How well do first-principles methods describe K2Co(H2P2O7)2·2H2O (P-1)?

Volume. Calculations give 11.53 Å³/atom with r²SCAN+U. Experiment gives 11.66 Å³/atom (292 K, diffraction).